revPBE gives NiCo2S4 (space group C2/m) a formation energy from the elements of -0.27 eV per atom.
DFT (r2SCAN) gives Se₂Sn₅Te₃ (space group R-3m) a formation energy from the elements of -0.31 eV per atom.
DFT (PBEsol) predicts that CoPtAl2 (space group Pmc21) has a formation energy from the elements of -0.63 eV per atom.
DFT (PBE) predicts that BeCu3O4 (space group Cm) has a formation energy from the elements of -0.96 eV per atom.
DFT (PBEsol) predicts that Heusler MnRh2Sn (space group Fm-3m) has a formation energy from the elements of -0.41 eV per atom.
PBE+D3(BJ) gives Al₃As₂Ga₃PSb₃ (space group P31c) (remark: doubtful: it includes the strain energy of another functional's geometry) a formation energy from the elements of -0.20 eV per atom.
PET-OMat-S+D3(BJ) (machine-learned potential) gives CaGa₃Ge₃H₃Sr₂ (space group R3) a formation energy from the elements of -0.52 eV per atom.
SevenNet-0 (machine-learned potential) predicts that AlLa₂O₆Sc (space group C2/m) has a formation energy from the elements of -3.44 eV per atom.
optB88-vdW predicts that GeN₂Sn (space group R-3m) has a formation energy from the elements of 0.51 eV per atom.
SevenNet-0+D3(BJ) (machine-learned potential) gives BaMgO₈Sn₂Sr₂ (space group P-3m1) a formation energy from the elements of -2.37 eV per atom.
PET-OMat-S (machine-learned potential) predicts that B₂NP (space group P-3m1) has a formation energy from the elements of 1.14 eV per atom.
PBE+U gives CrFePbO5 (space group C2/m) a formation energy from the elements of -1.64 eV per atom.
SCAN predicts that CGe₇ (space group P3m1) (remark: doubtful: it includes the strain energy of another functional's geometry) has a formation energy from the elements of 0.35 eV per atom.
r2SCAN+rVV10 gives IrNiSi₂ (space group Pmn2₁) a formation energy from the elements of -0.64 eV per atom.
BLYP gives Sr2BN2I (space group R-3m) a formation energy from the elements of -1.44 eV per atom.
SevenNet-l3i5 (machine-learned potential) gives Fe₆GePt (space group P4/mmm) (remark: doubtful: it relaxed to a cell whose proportions differ from the given one's by over 8%) a formation energy from the elements of -0.16 eV per atom.
DFT (PBE) predicts that Ba2CrReO6 (space group Fm-3m) (remark: doubtful) has a formation energy from the elements of -2.24 eV per atom.
DFT (PBE) gives Br₅KPb₂ (space group I4/mcm) a formation energy from the elements of -1.23 eV per atom.
optB88-vdW predicts that Ta2Te3Se (space group P3m1) has a formation energy from the elements of -0.38 eV per atom.
DFT (PBE) predicts that TaW (space group R-3m) has a formation energy from the elements of -0.07 eV per atom.
DFT (PBE) predicts that HT-CoLiO₂ has a formation energy from the elements of -1.50 eV per atom. In the lab, CoLiO2 (R-3m) shows a formation enthalpy of -678.1 kJ/mol (powder, 298 K, high-temperature oxide melt drop solution calorimetry).
DFT (PBE) gives Ca₂Ni₃Si₂ (space group Pmma) a formation energy from the elements of -0.56 eV per atom.
SevenNet-l3i5 (machine-learned potential) gives Ga₃In₂N₅ (space group C2) a formation energy from the elements of -0.25 eV per atom.
DFT (PBEsol) predicts that AlO₄Ta (space group I4₁/a) (remark: doubtful: it includes the strain energy of another functional's geometry) has a formation energy from the elements of -2.92 eV per atom.
PET-MAD-S 1.6 (machine-learned potential) predicts that B3AlN3As (space group P3m1) has a formation energy from the elements of -0.79 eV per atom.
DFT (r2SCAN) predicts that fluorite-type Al₂Au has a formation energy from the elements of -0.49 eV per atom. Measurements on Al2Au (Fm-3m) find a formation enthalpy of -30.2 kcal/mol (298 K).
DFT (PBE) gives AgInS₄Zn₂ (space group I-42m) (remark: doubtful: it includes the strain energy of another functional's geometry) a formation energy from the elements of -0.59 eV per atom.
DFT (PBE) predicts that B3NPAs (space group P3m1) has a formation energy from the elements of -0.01 eV per atom.
rev-vdW-DF2 gives rock-salt InN (space group Fm-3m) a formation energy from the elements of 0.15 eV per atom. When InN (P63mc) is measured, the formation enthalpy is -4.2 kcal/mol (298 K).
DFT (PBEsol) predicts that IMgPV (space group P4/mmm) (remark: doubtful: it includes the strain energy of another functional's geometry) has a formation energy from the elements of -0.09 eV per atom.
MACE-MPA-0+D3(BJ) (machine-learned potential) gives YAl3O6 (space group R-3) a formation energy from the elements of -3.33 eV per atom.
DFT (LDA) predicts that Ga₂IP (space group R3m) (remark: doubtful: it includes the strain energy of another functional's geometry) has a formation energy from the elements of -0.20 eV per atom.